formula; symmetry; case; theory; remark; highest-frequency Γ mode without LO–TO splitting [cm-1]; experimental value
TiMoMn2; Fm-3m; -; PET-OMat-S (machine-learned potential); without LO-TO splitting; 274; -
Sr2ZrTiO6; I4/m; -1% uniaxial strain along [001]; DFT (PBEsol); without LO-TO splitting; 818; -
Zn2NCl; P3m1; -1% biaxial strain in the (0001) plane; DFT-LDA; without LO-TO splitting; 625; -
cubic SrTiO3; -; -; SevenNet-0 (machine-learned potential); without LO-TO splitting; 498; highest zone-centre phonon 546 cm⁻¹ (cubic perovskite, earlier experimental reports)
SiO2; I41/amd; -; DFT (PBEsol); without LO-TO splitting; 923; SiO2 (rutile (stishovite), P42/mnm): highest zone-centre phonon 967 cm⁻¹ (Raman scattering)
WO3; Pm-3m; +2.4% biaxial strain in the (001) plane, other dimensions held; DFT (PBEsol); without LO-TO splitting; 562; -
MgO; Fm-3m; +1.5% biaxial strain in the (111) plane; DFT-LDA; without LO-TO splitting; 386; unstrained MgO (rocksalt, Fm-3m): highest zone-centre phonon 396 cm⁻¹ (single crystal, 300 K, infrared spectroscopic ellipsometry)
CdPdAl2; Fm-3m; -; revPBE; without LO-TO splitting; 197; -
ordered In0.5Al1.5O3; R3; -1% biaxial strain in the (0001) plane; DFT (PBEsol); without LO-TO splitting; 717; -
Th2Cu; I4/mcm; -; MACE-MPA-0 (machine-learned potential); without LO-TO splitting; 146; -
ZrNCl; -; sheet, +0.75% uniaxial strain in its plane, at right angles to a shortest lattice vector; SevenNet-0 (machine-learned potential); without LO-TO splitting; 530; -
KBiZr2O6; C2/m; -; MACE-MPA-0 (machine-learned potential); without LO-TO splitting; 736; -
HfO2; P42/nmc; +2% biaxial strain in the (001) plane, other dimensions held; CHGNet 0.3.0 (machine-learned potential); without LO-TO splitting; 582; unstrained HfO2 (P21/c): highest zone-centre phonon 773 cm⁻¹ (Raman scattering)
Li2Cu2MoS4; I-42m; -; PET-OMat-S (machine-learned potential); without LO-TO splitting; 480; -
Ag2Cu2OS; Cmm2; -; DFT (PBE); without LO-TO splitting; 578; -
HfSnO4; Cmmm; +0.8% biaxial strain in the (010) plane; DFT (PBEsol); without LO-TO splitting; 748; -
ZnSiN2; R3m; on the lattice of ZnGeN2; PET-MAD-S 1.6 (machine-learned potential); without LO-TO splitting; 951; -
ordered Hf0.8Ti0.2C; R-3m; -; SevenNet-l3i5 (machine-learned potential); without LO-TO splitting; 699; -
zinc-blende GaAs; F-43m; -; DFT (PBEsol); without LO-TO splitting; 263; highest zone-centre phonon 269 cm⁻¹ (far-infrared ellipsometry)
WSSe; -; 2D sheet, +2% uniaxial strain in its plane, at right angles to a shortest lattice vector; DFT (PBEsol); without LO-TO splitting; 405; -
B1 CaO; -; at 6 GPa; PBE+D3; "doubtful; without LO-TO splitting"; 295; CaO (Fm-3m) at ambient pressure: highest zone-centre phonon 295 cm⁻¹ (infrared dielectric response)
TaW; Cmmm; -1.2% biaxial strain in the (100) plane; DFT (PBE); without LO-TO splitting; 196; -
TiTaSi2; Pmmm; on the lattice of TiVSi2; PET-MAD-S 1.6 (machine-learned potential); without LO-TO splitting; 438; -
TiAl; Cmmm; on the lattice of MoAl; rev-vdW-DF2; without LO-TO splitting; 375; -
smithsonite (ZnCO3); R-3c; -; DFT (PBEsol); without LO-TO splitting; 1401; highest zone-centre phonon 1408 cm⁻¹ (powder, Raman)
BaPbHf2O6; Cm; -; MACE-MPA-0+D3(BJ) (machine-learned potential); without LO-TO splitting; 735; -
PdAl2; Fm-3m; -; DFT (PBEsol); without LO-TO splitting; 283; -
NiFe; Pm-3m; at 2.5 GPa; EAM (force field); without LO-TO splitting; 274; -
ordered Cd0.5Zn0.5O; P3m1; on the lattice of MgZnO2; r2SCAN+rVV10; without LO-TO splitting; 663; -
rock-salt LaAs; Fm-3m; +1.5% uniaxial strain along [110]; MACE-MPA-0 (machine-learned potential); without LO-TO splitting; 123; -
Fe5Co3PtNi; Amm2; -; PET-OMat-S (machine-learned potential); without LO-TO splitting; 293; -
Sr2HfZrO6; P4/m; -; MACE-MPA-0 (machine-learned potential); without LO-TO splitting; 746; -